{"compound": "Cu2In3", "space_group": "P-3m1", "method": "PBEsol", "remark": "without LO-TO splitting", "top zone-centre optical mode [1/cm]": 167}
{"compound": "In4NSbPAs", "space_group": "Cm", "system": "+1.5% uniaxial strain along [010]", "method": "SOGGA", "remark": "without LO-TO splitting", "top zone-centre optical mode [1/cm]": 496}
{"compound": "K3HCl2", "space_group": "P-3m1", "system": "-1.5% uniaxial strain along [11-20]", "method": "r²SCAN", "remark": "without LO-TO splitting", "top zone-centre optical mode [1/cm]": 637}
{"compound": "Na2HgTe2", "space_group": "I4/mmm", "method": "r2SCAN+D3(BJ)", "remark": "without LO-TO splitting", "top zone-centre optical mode [1/cm]": 209}
{"compound": "Al2WO6", "space_group": "P-31m", "system": "-2.4% biaxial strain in the (0001) plane", "method": "PBEsol", "remark": "without LO-TO splitting", "top zone-centre optical mode [1/cm]": 890}
{"compound": "Cu2ZnSnSe3Te", "space_group": "Cm", "system": "+1.2% biaxial strain in the (001) plane", "method": "PET-MAD-S 1.6 (machine-learned potential)", "remark": "without LO-TO splitting", "top zone-centre optical mode [1/cm]": 207}
{"compound": "NaCd2InSe3S", "space_group": "Cm", "system": "on the lattice of NaCd2GaSe3S", "method": "r²SCAN", "remark": "without LO-TO splitting", "top zone-centre optical mode [1/cm]": 328}
{"compound": "Sr2CdI6", "space_group": "P-31m", "method": "HSE06+D3", "remark": "without LO-TO splitting", "top zone-centre optical mode [1/cm]": 137}
{"compound": "InAl3N2As2", "space_group": "P3m1", "system": "at 10 GPa", "method": "r²SCAN", "remark": "without LO-TO splitting", "top zone-centre optical mode [1/cm]": 747}
{"compound": "Ni3Zn", "space_group": "Pm-3m", "system": "on the lattice of Ni3Al", "method": "PBEsol", "remark": "without LO-TO splitting", "top zone-centre optical mode [1/cm]": 286}
{"compound": "Cs2Te5", "space_group": "C2/m", "method": "r²SCAN", "remark": "without LO-TO splitting", "top zone-centre optical mode [1/cm]": 171}
{"compound": "beryllium telluride", "space_group": "P-3m1", "method": "rVV10", "remark": "without LO-TO splitting", "top zone-centre optical mode [1/cm]": 454, "measured": "BeTe (F-43m): highest zone-centre phonon 461 cm⁻¹ (film, Raman scattering)"}
{"compound": "CsAgS", "space_group": "P4/nmm", "method": "PBEsol", "remark": "without LO-TO splitting", "top zone-centre optical mode [1/cm]": 221}
{"compound": "MgZrIrNi", "space_group": "F-43m", "method": "HSE06", "remark": "without LO-TO splitting", "top zone-centre optical mode [1/cm]": 302}
{"compound": "Ba2AgCuTe2F2", "space_group": "P-4m2", "method": "r2SCAN+D3(BJ)-ATM", "remark": "without LO-TO splitting", "top zone-centre optical mode [1/cm]": 249}
{"compound": "TaRu5Si4", "space_group": "P4/mmm", "system": "-0.75% biaxial strain in the (110) plane", "method": "SevenNet-0 (machine-learned potential)", "remark": "without LO-TO splitting", "top zone-centre optical mode [1/cm]": 358}